{"compound": "ScZr2NbO8", "space_group": "I-4", "method": "r2SCANh", "calculated smallest direct gap [eV]": 4.897}
{"compound": "MgTiRhAl", "space_group": "F-43m", "system": "on the lattice of MgTiRhGa", "method": "TPSSh", "calculated smallest direct gap [eV]": 1.828}
{"compound": "SiO2", "space_group": "Ibam", "method": "DD-RSH-CAM", "calculated smallest direct gap [eV]": 11.03, "expt.": "SiO2 (P42/mnm): optical gap = 8.75 eV (single crystal, 290 K, optical absorption threshold)"}
{"compound": "tetragonal Cd8SeTe7", "space_group": "P-4m2", "method": "HSE12", "calculated smallest direct gap [eV]": 1.716}
{"compound": "half-Heusler HfCoBi", "method": "PBEsol", "calculated smallest direct gap [eV]": 1.430}
{"compound": "tetragonal Bi2O2Se", "space_group": "I4/mmm", "method": "HSE06", "calculated smallest direct gap [eV]": 2.185}
{"compound": "monoclinic Na2CaHfTe4", "space_group": "P2/m", "method": "r2SCAN", "calculated smallest direct gap [eV]": 0.567}
{"compound": "orthorhombic Ba2SrMgS4", "space_group": "Cmmm", "method": "LDA", "calculated smallest direct gap [eV]": 2.038}
{"compound": "rhombohedral MgZrO3", "space_group": "R-3", "system": "on the lattice of MgTiO3", "method": "HLE17", "calculated smallest direct gap [eV]": 5.073}
{"compound": "CdTe", "system": "+1.5% shear strain between [110] and [001]", "method": "r2SCAN", "calculated smallest direct gap [eV]": 1.117, "expt.": "unstrained CdTe (F-43m): band gap = 1.4 eV (298 K, direct)"}
{"compound": "orthorhombic RbAuS", "space_group": "Cmcm", "system": "on the lattice of CsAuS", "method": "DD-RSH-CAM", "calculated smallest direct gap [eV]": 3.986}
{"compound": "trigonal Ba2TeCl2", "space_group": "P-3m1", "method": "HSE06", "calculated smallest direct gap [eV]": 4.031}